GGA-PBEsol run on MnS [R-3m, rhombohedral], P(S), 1 in 14 (remark: doubtful) finished: net spin moment of the cell = 0.002 μB, largest spin moment on one atom = 3.862 μB
GGA-PBEsol run on Ga4AlScY2N8 [C2/m, monoclinic] finished: density = 6.100 g/cm³, mean distance to the nearest neighbour = 2.110 Å, lattice constant a = 20.20 Å, lattice constant b = 3.106 Å, lattice constant c = 5.615 Å, β of the conventional cell = 98.08 °
GGA-PBE run on Ni2Co2Fe [C2/m, monoclinic], (100) facet, 10.6 Å film finished: work function = 4.24 eV
SevenNet-l3i5 (machine-learned potential) run on tetragonal Mn2As [P4/nmm, tetragonal] finished: volume = 13.8 Å³/atom [experiment: volume 14.86 Å³/atom (diffraction)]